Calculated properties

- orthorhombic magnesium cadmium mercury selenide (MgCdHg3Se5) [Imm2]: PBEsol ΔHf -0.47 eV/atom
- C54 TiSi2 [Fddd]: PW91 (remark: doubtful: it includes the strain energy of another functional's geometry) ΔHf -0.53 eV/atom [experiment: formation enthalpy = -170 kJ/mol (give or take 0.029, by high-temperature calorimetry)]
- monoclinic HfSi2N4 [P2_1/m]: PET-OMAD-S (machine-learned potential) ΔHf -1.28 eV/atom
- trigonal Sn3SSe2 [P-3m1]: MACE-MPA-0 (machine-learned potential) ΔHf -0.42 eV/atom
- tetragonal WNa2F4Cl2 [P4/mmm]: PBEsol (remark: doubtful: it includes the strain energy of another functional's geometry) ΔHf -1.68 eV/atom
- orthorhombic hafnium aluminum nitride (HfAlN) [Pmn2_1]: PBEsol ΔHf -0.85 eV/atom
- NaLiY2S4 [P1], P1 order: MACE-MPA-0+D3(BJ) (machine-learned potential) ΔHf -1.97 eV/atom
- orthorhombic silver bismuth antimonide (Ag5Bi3Sb4) [Pmm2]: r²SCAN (remark: doubtful: it includes the strain energy of another functional's geometry) ΔHf 0.18 eV/atom
- orthorhombic thulium cobalt germanide (TmCo2Ge3) [Pbcm]: PBE ΔHf -0.47 eV/atom
- orthorhombic silver copper oxide (AgCuO) [Cmme]: MACE-MPA-0 (machine-learned potential) (remark: doubtful: it relaxed to a cell whose proportions differ from the given one's by over 8%) ΔHf -0.35 eV/atom
- monoclinic GeSn5N8 [Pm]: PBE ΔHf 0.31 eV/atom
- trigonal Mo3Zr3C2N4 [P3m1]: MS2 (remark: doubtful: it includes the strain energy of another functional's geometry) ΔHf -0.65 eV/atom